Simulation summary

tetragonal LaRhGa4Si2 (P4/mmm, #123) | PBEsol (remark: without LO-TO splitting) | highest optical phonon frequency at Γ: 452 cm^-1
orthorhombic Hf3Nb3Pt2 (Pmm2, #25), -3% [010] uniaxial strain | r2SCAN+SOC | DOS within ~0.2 eV of EF: 0.567 states/eV per atom | energy relative to the unstrained structure: 16.70 meV per atom | σ (uniaxial, tension positive): -9.933 GPa
TaNi3 (Pmmn), -1.5% biaxial strain in the (001) plane | r²SCAN | cell parameter a: 4.148 Å | lattice parameter b: 4.988 Å | c-axis lattice parameter: 4.572 Å | density: 12.53 g/cm^3 | mean distance to the closest neighbouring atom: 2.489 Å | minimum first-shell coordination distance d_min of Ta: 2.499 Å; vs observed: TaNi3 (Pmmn): a = 4.25, b = 5.114, c = 4.542 Å (diffraction, on the paper's own axes)
FeB-type titanium monosilicide, +1.2% [001]/[100] shear strain | HSE06 | DOS within ~0.2 eV of EF: 0.207 states/eV per atom